Simulation summary

Formula & Space group & Case & Theory & Remark & Result & lab value \\
\hline
Co2NiSn4 & R-3m & - & r2SCAN+rVV10 & - & electronic DOS in a window of about ±0.2 eV centered on the Fermi energy 0.575 states/eV per atom & - \\
trigonal Ge$_{3}$Si$_{2}$C & P3m1, #156 & biaxial ε$_{∥}$ = -0.5%, (10$\bar{1}$0) plane & r²SCAN & - & electronic DOS in a window of about ±0.2 eV centered on the Fermi energy 0.063 states/eV per atom; strain energy 0.606 meV/atom; average in-plane stress (tensile positive) -1.090 GPa & - \\
orthorhombic Zr$_{2}$Co$_{2}$Ag & Immm, #71 & biaxial ε$_{∥}$ = +1.5%, (001) plane & AM05 & - & electronic DOS in a window of about ±0.2 eV centered on the Fermi energy 0.877 states/eV per atom; DOS spin polarization near E$_{F}$ -6.08 %; maximum local spin moment 0.391 μB & - \\
AuAg2In & I4/mmm & - & GGA-PBEsol & - & electronic DOS in a window of about ±0.2 eV centered on the Fermi energy 0.300 states/eV per atom; average Fermi velocity 11.40 10⁵ m/s; Hill shear modulus 26.94 GPa; E$_{VRH}$ 74.99 GPa; elastic stiffness constant C$_{11}$ 135.8 GPa; elastic stiffness constant C$_{12}$ 114.9 GPa & - \\
Sr2CuCoSi2 & P-4m2 & - & GGA-PBEsol & - & electronic DOS in a window of about ±0.2 eV centered on the Fermi energy 0.663 states/eV per atom; DOS spin polarization near E$_{F}$ -4.56 %; Hill shear modulus 21.59 GPa; E$_{VRH}$ 51.62 GPa; elastic stiffness constant C$_{11}$ 98.03 GPa; elastic stiffness constant C$_{12}$ 2.42 GPa & - \\
orthorhombic LaYPtPd & Amm2, #38 & - & HSE & - & electronic DOS in a window of about ±0.2 eV centered on the Fermi energy 0.540 states/eV per atom; average Fermi velocity 5.279 10⁵ m/s & - \\
LiYTe2 & P4/mmm & - & DFT-LDA & - & electronic DOS in a window of about ±0.2 eV centered on the Fermi energy 0.228 states/eV per atom; average Fermi velocity 2.777 10⁵ m/s & - \\
hexagonal Ag$_{4}$Pd$_{2}$GaAl & P$\bar{6}$m2, #187 & - & AM05 & - & electronic DOS in a window of about ±0.2 eV centered on the Fermi energy 0.392 states/eV per atom & - \\
NiCuPb2 & P-3m1 & on the lattice of NiCuSb2 & MS2 & - & electronic DOS in a window of about ±0.2 eV centered on the Fermi energy 0.429 states/eV per atom; average Fermi velocity 8.483 10⁵ m/s & - \\
tetragonal NbPt$_{2}$Ag & P4/mmm, #123 & - & HSE & - & electronic DOS in a window of about ±0.2 eV centered on the Fermi energy 0.565 states/eV per atom; average Fermi velocity 4.637 10⁵ m/s & - \\
Ba2Ni3 & P-3m1 & - & WC & doubtful & electronic DOS in a window of about ±0.2 eV centered on the Fermi energy 1.010 states/eV per atom & - \\
Ti2CoAl3 & R-3m & on the lattice of Ti2AgAl3 & r²SCAN & - & electronic DOS in a window of about ±0.2 eV centered on the Fermi energy 0.956 states/eV per atom & - \\
Ir5Al4Ge & P4/mmm & -1% uniaxial strain along [110] & WC & - & electronic DOS in a window of about ±0.2 eV centered on the Fermi energy 0.313 states/eV per atom & - \\
trigonal Co$_{5}$Pd & P$\bar{3}$m1, #164 & external pressure of 10 GPa & DFT-LDA & - & electronic DOS in a window of about ±0.2 eV centered on the Fermi energy 1.123 states/eV per atom; DOS spin polarization near E$_{F}$ -67.67 %; maximum local spin moment 1.663 μB & - \\
tetragonal InSn & P4/mmm, #123 & - & PBEsol+SOC & - & electronic DOS in a window of about ±0.2 eV centered on the Fermi energy 0.507 states/eV per atom; average Fermi velocity 11.07 10⁵ m/s & - \\
Nb5Ni & Cmmm & +2% biaxial strain in the (001) plane & GGA-PBEsol & - & electronic DOS in a window of about ±0.2 eV centered on the Fermi energy 1.032 states/eV per atom; strain energy 10.94 meV/atom; average in-plane stress (tensile positive) 5.103 GPa & - \\
tetragonal Au$_{2}$InAg$_{2}$Sb & P$\bar{4}$m2, #115 & - & r2SCAN+SOC & - & electronic DOS in a window of about ±0.2 eV centered on the Fermi energy 0.319 states/eV per atom & - \\
Sr2SnPbSi & Pm & - & r2SCAN+SOC & - & electronic DOS in a window of about ±0.2 eV centered on the Fermi energy 0.340 states/eV per atom & - \\
cubic Ca$_{3}$AlO & Pm$\bar{3}$m, #221 & uniaxial [110] strain of -1% & GGA-PBEsol & - & electronic DOS in a window of about ±0.2 eV centered on the Fermi energy 0.712 states/eV per atom & - \\
tetragonal Ta$_{2}$Pt$_{2}$In & I4/mmm, #139 & - & r2SCAN+SOC & - & electronic DOS in a window of about ±0.2 eV centered on the Fermi energy 0.358 states/eV per atom & - \\
tetragonal Fe$_{4}$Al$_{3}$Si & P4/mmm, #123 & - & HISS & - & electronic DOS in a window of about ±0.2 eV centered on the Fermi energy 0.132 states/eV per atom; DOS spin polarization near E$_{F}$ 4.62 %; elastic stiffness constant C$_{11}$ 289.3 GPa; elastic stiffness constant C$_{12}$ 69.08 GPa; elastic stiffness constant C$_{13}$ -32.50 GPa; elastic stiffness constant C$_{33}$ -35.95 GPa & - \\
trigonal TaMoSe$_{3}$Te & P3m1, #156 & - & DFT-LDA & - & electronic DOS in a window of about ±0.2 eV centered on the Fermi energy 0.487 states/eV per atom & - \\
rhombohedral TiMo$_{2}$Si$_{2}$C$_{5}$ & R3m, #160 & - & GGA-PBEsol & - & electronic DOS in a window of about ±0.2 eV centered on the Fermi energy 0.419 states/eV per atom; Hill shear modulus 69.03 GPa; E$_{VRH}$ 187.1 GPa; elastic stiffness constant C$_{11}$ 330.2 GPa; elastic stiffness constant C$_{12}$ 149.3 GPa; elastic stiffness constant C$_{13}$ 147.5 GPa & - \\
L10 CoPt & P4/mmm & - & TM & - & electronic DOS in a window of about ±0.2 eV centered on the Fermi energy 0.865 states/eV per atom; average Fermi velocity 4.368 10⁵ m/s; DOS spin polarization near E$_{F}$ -55.72 %; maximum local spin moment 1.947 μB & ordered moment 1.7 μB (for Co, on a powder) \\